Computed values

With HSEsol, we obtain for GaNi<sub>9</sub>Sc<sub>2</sub> [P4/mmm, No. 123] (+2.4% (001) biaxial strain) a calculated energy gap of 0.00 eV.
With HSE06 hybrid DFT, we obtain for Ga<sub>6</sub>InAs<sub>4</sub>Sb<sub>3</sub> [Cm, No. 8] a calculated energy gap of 0.39 eV.
With PBEsol+DMFT, we obtain for Co12Cu3Pd [P-6m2] a calculated energy gap of 0.00 eV.
Calculations on anticotunnite lithium oxide (+1.5% (100) biaxial strain) with DFT (PBEsol) yield a calculated energy gap of 5.35 eV. In the lab, unstrained Li2O (Fm-3m) shows a band gap of 8.0 eV.
With r2SCAN+rVV10, we obtain for W<sub>5</sub>CoTa<sub>4</sub> [P4/mmm, No. 123] (at the lattice parameters of Ta<sub>4</sub>NbW<sub>5</sub>) a calculated energy gap of 0.00 eV.
With ωB97X, we obtain for PtSnTiS<sub>6</sub> [P3m1, No. 156] (+1.6% (0001) biaxial strain) a calculated energy gap of 5.17 eV.
With DFT (PBEsol), we obtain for Ni<sub>3</sub>CuPt<sub>6</sub>Ru<sub>6</sub> [Fmm2, No. 42] a calculated energy gap of 0.00 eV.
With r2SCAN meta-GGA, we obtain for BiPTe<sub>2</sub>S<sub>4</sub> [P1, No. 1] a calculated energy gap of 1.33 eV.
Calculations on CdZnSi<sub>2</sub>As<sub>4</sub> [I-4, No. 82] with HSE06 hybrid DFT yield a calculated energy gap of 1.71 eV.
With HSE06 hybrid DFT, we obtain for BiLaRb<sub>2</sub>S<sub>4</sub> [P2/m, No. 10] a calculated energy gap of 2.67 eV.
With evGW0@r2SCAN, we obtain for sulfur (S) [P3<sub>2</sub>21, No. 154] (pressure: 0.5 GPa) a calculated energy gap of 4.07 eV. Experiment gives S (orthorhombic, Fddd) at ambient pressure a band gap of 2.6 eV.
With r2SCAN meta-GGA, we obtain for PbCdTeO<sub>6</sub> [P312, No. 149] (at the lattice parameters of MnPbTeO<sub>6</sub>) a calculated energy gap of 0.00 eV.
Calculations on Zn<sub>2</sub>Hg<sub>3</sub>Mg<sub>2</sub>Te<sub>7</sub> [R3m, No. 160] (-2.25% (10-10) biaxial strain) with r2SCAN meta-GGA yield a calculated energy gap of 0.49 eV.
With r2SCAN meta-GGA, we obtain for PuRu2Si2 [Fmmm] (+2.4% biaxial strain in the (001) plane) (remark: not the ground state; doubtful: the cell isn't fully relaxed) a calculated energy gap of 0.00 eV.
Calculations on Sn<sub>3</sub>Ba<sub>8</sub>GeP<sub>8</sub> [P1, No. 1] (-1.6% (001) biaxial strain) with r2SCAN meta-GGA yield a calculated energy gap of 0.56 eV.
With PBEsol+DMFT, we obtain for BaVSbO6 [P312] (on the lattice of BaTaSbO6) a calculated energy gap of 2.01 eV.
Calculations on Y12AlSn3 [P4/mmm] (+2.25% shear strain between [110] and [001]) with DFT (PBEsol) yield a calculated energy gap of 0.00 eV.
Calculations on Sn<sub>2</sub>AgScSe<sub>4</sub> [P-1, No. 2] (ordered P-1 structure) with HSE06 hybrid DFT yield a calculated energy gap of 1.01 eV.
With rSCAN, we obtain for B<sub>5</sub>AlN<sub>4</sub>P<sub>2</sub> [R3, No. 146] (+1% (0001) biaxial strain, out-of-plane dimension fixed) a calculated energy gap of 2.79 eV.
With DFT-LDA, we obtain for Al<sub>2</sub>GaSb<sub>3</sub> [P3m1, No. 156] (P3m1 ordering, 33% unlike pairs) a calculated energy gap of 0.28 eV.
Calculations on Co<sub>2</sub>Y<sub>2</sub>LaB<sub>2</sub>O<sub>3</sub> [I4/mmm, No. 139] (+1% (001) biaxial strain, out-of-plane dimension fixed) with rMS-RPBEl yield a calculated energy gap of 0.00 eV.
Calculations on Na<sub>2</sub>K<sub>2</sub>PoTe [P4/nmm, No. 129] with DFT-LDA yield a calculated energy gap of 1.33 eV.
With WC, we obtain for magnesium hexafluorozirconate (MgZrF<sub>6</sub>) [P4/mmm, No. 123] (+2.4% (001) biaxial strain) (remark: doubtful: the gap is so narrow that the bands may be crossed or inverted) a calculated energy gap of 0.02 eV.
With mBJ, we obtain for gallium(III) sulfide (Ga<sub>2</sub>S<sub>3</sub>) [I4<sub>1</sub>md, No. 109] (uniaxially strained by -2% along [001]) a calculated energy gap of 3.92 eV. Experiment gives unstrained Ga2S3 (Cc) a band gap of 2.8 eV.
With HSE06 hybrid DFT, we obtain for Pd<sub>8</sub>Sc [I4/mmm, No. 139] a calculated energy gap of 0.00 eV.
With LAK, we obtain for Ti<sub>4</sub>SrBa<sub>5</sub>O<sub>14</sub> [Amm2, No. 38] a calculated energy gap of 2.45 eV.
Calculations on PbSeS [P4/mbm, No. 127] with HISS+SOC yield a calculated energy gap of 0.25 eV.
With HSE06 hybrid DFT, we obtain for Si<sub>2</sub>SbTe<sub>2</sub>Se [Pm, No. 6] (at the lattice parameters of Ge<sub>2</sub>SbTe<sub>2</sub>Se) a calculated energy gap of 0.00 eV.
With AM05, we obtain for PbCaSrBaSe<sub>4</sub> [P-1, No. 2] (ordered P2/m structure) a calculated energy gap of 2.30 eV.
With GLLB-SC, we obtain for AlGeO<sub>6</sub>Ta [P4<sub>2</sub>nm] a calculated energy gap of 4.49 eV.
Calculations on MnHf<sub>4</sub> [I4/m, No. 87] (at the lattice parameters of Ta<sub>4</sub>Mn) with HISS yield a calculated energy gap of 0.00 eV.
Calculations on cristobalite-type germanium dioxide [P4<sub>1</sub>2<sub>1</sub>2, No. 92] (+2.4% (100) biaxial strain) with HSE06 hybrid DFT yield a calculated energy gap of 5.52 eV. When unstrained GeO2 (amorphous) is measured, the optical gap is 5.63 eV.